Simulation summary

Within DFT-LDA, Si5C2Ge2Sn in No. 160 is found to have a bulk modulus B0 of 93 GPa. Within SevenNet-l3i5+D3(BJ) (machine-learned potential), InAlGa2As3Sb in No. 8 is found to have a mean atomic volume of 26 Å3/atom. Within GLLB-SC, SnSi2Ge3 in I-4m2 (remark: doubtful) is found to have an electron effective mass m* of 0.22 m0. Within DFT (PBE), a (10-10)-oriented LiMg2 surface in No. 155 (slab thickness = 6.3 Å) is found to have a specific surface energy of 0.7 J/m^2. Within MEAM (force field), Mn2FeCo5 in No. 139 is found to have an elastic Debye temperature θD of 350.0 K. Within DFT (PBEsol), In2Ga4Al6As3P9 in No. 1 is found to have a mh* (harmonic average over directions) of 0.234 m0 and an energy of mixing ΔE_mix (reference states: InGa2Al3As6 and InGa2Al3P6, both in space group P1) of 4.221 meV/atom. Within DFT (PBE), a (100)-oriented MnFeNi2 surface in No. 119 (slab thickness = 3.5 Å) (remark: not the ground state) is found to have a work function of 3.9 eV. zinc-blende Si0.5Ge0.5 in No. 216 was studied in DFT (PBE), where its mean atomic volume equals 22 Å3/atom. Within PBE0@PBE, W3MoS7Se in P3m1 is found to have a calculated largest gap near EF of 1.881 eV and a calculated E_LUMO − E_HOMO of 1.881 eV. ordered Cs0.5Rb0.5Cl in No. 123 was studied in DFT (PBEsol), where its second-order elastic constant C33 equals 37.57 GPa, its second-order elastic constant C44 equals 4.20 GPa, its Voigt-Reuss-Hill Poisson ratio ν_VRH equals 0.298, its longitudinal sound velocity vl (polycrystalline) equals 2.869 km s⁻¹, its transverse elastic wave velocity in the polycrystal equals 1.538 km s⁻¹ and its elastic Debye temperature θD equals 151.9 K. In5Al2P6As in No. 44 was studied in PET-OMat-S (machine-learned potential), where its formation energy from the elements equals -0.3 eV/atom. Within DFT (PBEsol), the neutral Si vacancy in α-ZrSi in No. 62 (32-atom supercell) is found to have an average outward movement of the atoms coordinating the defect site of -0.015 Å and a largest displacement magnitude among host-lattice atoms of 0.082 Å. Within DFT (PBE), Sr2HfO4 in Pbam is found to have a mean atomic volume of 15 Å3/atom. cubic CdS in No. 216 was studied in PET-OMat-S (machine-learned potential), where its formation energy from the elements equals -0.6 eV/atom. Experiment gives it a formation enthalpy of -148 kJ/mol (give or take 0.022, at 298 K, by oxide melt solution calorimetry). Within PBE+D3(BJ), Zr2N2ClBr in R3m is found to have an electron effective mass m* of 0.85 m0. A two-dimensional structure of HfSn2S6 in No. 12 (2 monolayers) was studied in PBE+D3(BJ), where its calculated smallest direct gap equals 1.420 eV. Within DFT (PBEsol), a (11-20)-oriented In4AlP3As2 surface in No. 160 (slab thickness = 8.3 Å) is found to have an EA of 4.0 eV. Within DFT (PBE), the (100) surface of tetragonal SrHfO3 in I4/mcm (5.8 Å film) is found to have a specific surface energy of 1.0 J/m^2. Within HSE06@PBE, a (001)-oriented rutile-type SiO2 surface (slab thickness = 4.0 Å) is found to have an EA of 4.6 eV. Measurements on SiO2 (amorphous) find an electron affinity of 0.9 eV (298 K). Within PET-MAD-S 1.6+D3(BJ) (machine-learned potential), a (001)-oriented Al4GeO8 surface in No. 12 (slab thickness = 22.7 Å) is found to have a specific surface energy of 2.0 J/m^2. Within DFT (PBEsol), a (110)-oriented half-Heusler NiMnSb surface (slab thickness = 10.3 Å) (remark: doubtful: the average over energy may be far from the value at the Fermi level itself, and can even change the other way) is found to have a spin polarization P close to the Fermi level of 69.47 %. Within DFT (r2SCAN), BaSrZr2O6 in Fm-3m is found to have an electron effective mass m* of 0.51 m0. ordered HgS0.5Se0.5 in No. 156 was studied in DFT (PBE) (remark: doubtful: it includes the strain energy of another functional's geometry), where its formation energy from the elements equals -0.1 eV/atom. Within PBE+D3(BJ), a two-dimensional structure of AuSbS2 in No. 99 (1-layer slab) is found to have an average nearest-neighbor distance ⟨dNN⟩ of 2.496 Å, a thickness between the outermost atoms of 1.359 Å and a lattice constant a of 4.850 Å. Within MACE-MPA-0 (machine-learned potential), the (010) surface of VPtNi in Imm2 (7.3 Å film) is found to have a specific surface energy of 2.5 J/m^2. Within DFT (PBE), a (110)-oriented CoPtAl2 surface in No. 123 (slab thickness = 6.4 Å) is found to have a magnetization M of 0.1 Bohr magnetons per atom. A C dopant on a N site in willemite-II Si3N4 in No. 220 (1 of 16 replaced) was studied in RPBE (remark: doubtful: it includes the strain energy of another functional's geometry), where its substitution energy E_sub equals 2.9 eV. An Ag dopant on an Au site (next to 8 Cu and 4 Pd) in PdAu2Cu5 in No. 123 (1 of 8 replaced) was studied in MACE-MPA-0 (machine-learned potential), where its substitution energy E_sub equals 0.3 eV. A neutral Al-on-Ru antisite in LaAlRu in Imma (under +2.25% of biaxial strain in the (001) plane (on the ordered crystal's own axes), 24-atom cell, from the pure elements) was studied in DFT (PBE), where its defect formation enthalpy ΔHf equals 0.6 eV. Within r2SCAN+rVV10, a Bi dopant on a vanadium site in WVS3Se in No. 156 (1 of 4 replaced) (remark: doubtful: it includes the strain energy of another functional's geometry) is found to have a substitution energy E_sub of 5.3 eV. Within DFT (PBEsol), tetragonal zircon BiVO4 is found to have an average high-frequency dielectric constant of 5.821, a direction-averaged n(0) of 2.413 and a ne − no of 0.367. In the lab, BiVO4 (phase not stated) shows a refractive index of 2.45 (at 670 nm, mean index). Within DFT-LDA, a (010)-oriented TlBiCl4 surface in No. 65 (slab thickness = 10.1 Å) is found to have an EA of 4.8 eV.